Q: What does DFT (LDA) give for rhombohedral CaAgSI [No. 166]?
A: The volume per atom is 25.6 Å^3/atom.

Task: estimate the DFT (r2SCAN) result for orthorhombic Ca3SeTe2 [No. 71].
Answer: volume per atom 30.3 Å^3/atom

Task: estimate the DFT (r2SCAN) result for tetragonal Sn4ZnSe5 [No. 79].
Answer: volume per atom 26.6 Å^3/atom

Task: estimate the DFT (r2SCAN) result for tetragonal MgCd4O5 [No. 87] (+1% biaxial strain in the (100) plane).
Answer: volume per atom 12.5 Å^3/atom

Q: What does DFT (r2SCAN) give for hexagonal titanium monoarsenide [No. 194] (at 7.5 GPa)?
A: The volume per atom is 16.4 Å^3/atom.

Task: estimate the hybrid DFT (HSE06) result for orthorhombic GeSi7 [No. 25].
Answer: volume per atom 20.3 Å^3/atom

Q: What does DFT (r2SCAN) give for rhombohedral VW [No. 166] (4 + 4 superlattice)?
A: The volume per atom is 14.6 Å^3/atom.

Task: estimate the PET-OMat-S (machine-learned potential) result for orthorhombic Ir2CuAgAl4 [No. 21].
Answer: volume per atom 14.3 Å^3/atom

Q: What does hybrid DFT (HSE06) give for MgHfIrRh [F-43m]?
A: The volume per atom is 15.9 Å^3/atom.

Task: estimate the DFT (r2SCAN) result for hexagonal aluminium oxide [No. 194] (at 4 GPa).
Answer: volume per atom 8.9 Å^3/atom
As measured, Al2O3 (R-3c) at ambient pressure has a volume of 8.47 Å³/atom (diffraction).

Task: estimate the DFT-PBEsol result for tetragonal Mo6IrPt [No. 123].
Answer: volume per atom 15.0 Å^3/atom

Task: estimate the MACE-MPA-0 (machine-learned potential) result for hexagonal ZrAgAl [No. 187] (-1.5% uniaxial strain along [0001]).
Answer: volume per atom 18.7 Å^3/atom

Q: What does r2SCAN+rVV10+SOC give for Ca2Ge4AsP3 [Pm]?
A: The volume per atom is 20.9 Å^3/atom.

Task: estimate the SevenNet-0 (machine-learned potential) result for wurtzite gallium monophosphide (at 1.5 GPa).
Answer: volume per atom 20.5 Å^3/atom
As measured, GaP (F-43m) at ambient pressure has a volume of 20.24 Å³/atom (diffraction).

Q: What does DFT-PBEsol give for ZnGeO3 [Amm2]?
A: The volume per atom is 14.3 Å^3/atom.

Q: What does r2SCAN+D3(BJ) give for triclinic Lu2IClBr4 [No. 1]?
A: The volume per atom is 34.4 Å^3/atom.